NiSi8Ti3 (space group No. 65) / PET-OMat-S (machine-learned potential) (remark: without LO-TO splitting) / highest phonon wavenumber at q = 0 (without LO–TO splitting) 399 cm^-1
Cl6Cs2Te (space group No. 225), constrained to the Rb2TeCl6 lattice / LDA (remark: without LO-TO splitting) / highest phonon wavenumber at q = 0 (without LO–TO splitting) 293 cm^-1; vs experiment: unstrained Cl6Cs2Te (Fm-3m): highest zone-centre phonon = 289 cm⁻¹ (single crystal, Raman)
ordered Si0.5Ge0.5 (space group No. 156), external pressure of 1 GPa / PBEsol (remark: without LO-TO splitting) / highest phonon wavenumber at q = 0 (without LO–TO splitting) 485 cm^-1; vs experiment: Si0.5Ge0.5 (diamond-type random alloy, Fd-3m): highest zone-centre phonon = 490 cm⁻¹ (film, 300 K, Raman scattering)
GeSn7 (space group P-43m) / PET-OMAD-S (machine-learned potential) (remark: without LO-TO splitting) / highest phonon wavenumber at q = 0 (without LO–TO splitting) 200 cm^-1